First-principles data

## NaSrRhF6 [P312], +1.6% biaxial strain in the (0001) plane
GGA-PBEsol results
volume: 15.2 Å³/atom

## CuCoSn4 [I422]
GGA-PBEsol results
volume: 18.8 Å³/atom

## V4MoGe3 [I4/mcm]
GGA-PBEsol results
volume: 13.8 Å³/atom

## LiNbIrAl [P-42m]
PET-MAD-S 1.6 (machine-learned potential) results
volume: 14.7 Å³/atom

## Sr2MgH6 [P-3m1]
mBEEF results
volume: 12.6 Å³/atom

## CSe2 (carbon diselenide) [Cmce], at 0.5 GPa
rVV10 results
volume: 26.6 Å³/atom

## KReBr6 [R-3]
r²SCAN results
volume: 33.4 Å³/atom

## Ti3NbW2Ag2 [Pmm2], at 3 GPa
SOGGA results
volume: 15.9 Å³/atom

## WAs2 (tungsten diarsenide) [Cmc2_1]
r²SCAN results
volume: 17.1 Å³/atom

## Cs3ScF6 (tricesium hexafluoroscandate) [Fm-3m]
GGA-PBEsol results
volume: 21.9 Å³/atom

## TiCrIrZn [F-43m], -2% uniaxial strain along [001]
GGA-PBEsol results
volume: 13.7 Å³/atom

## WTiMo2S8 [Imm2]
rev-vdW-DF2 results
volume: 18.0 Å³/atom

## CuV2O6 [P-1]
HSE results
volume: 13.1 Å³/atom

## TiFePtNi [P4mm]
GGA-PBEsol results
volume: 13.1 Å³/atom

## sigma-Ta2Al, +1% uniaxial strain along [100]
r²SCAN results
volume: 17.1 Å³/atom

## Ti2Cu2WRu3 [P4mm]
r2SCAN+SOC results
volume: 13.9 Å³/atom

## SrP [C2/m]
GGA-PBEsol results
volume: 30.0 Å³/atom
lab value: SrP (P-62m): volume 28.14 Å³/atom (diffraction)

## wurtzite zinc monoxide [P6_3mc]
r²SCAN results
volume: 11.9 Å³/atom
lab value: volume 11.80 Å³/atom (diffraction)

## ZnWO4 [I41/a]
GGA-PBEsol results
volume: 10.9 Å³/atom
lab value: ZnWO4 (P2/c): volume 11.03 Å³/atom (diffraction)

## Ti3MoIr4 [R-3m]
GGA-PBEsol results
volume: 14.8 Å³/atom

## CoAu3Sn4 [P-3m1]
GGA-PBEsol results
volume: 20.6 Å³/atom

## In8P3Sb5 [Cm], Cm order with 29% unlike pairs
GGA-PBEsol results
volume: 30.9 Å³/atom

## BeZn3Se4 [P-43m], -1.5% uniaxial strain along [001]
MS-B86bl results
volume: 21.5 Å³/atom

## hcp elemental rubidium
vdW-DF results
volume: 76.9 Å³/atom
lab value: Rb (Im-3m): volume 88.37 Å³/atom (77 K, diffraction)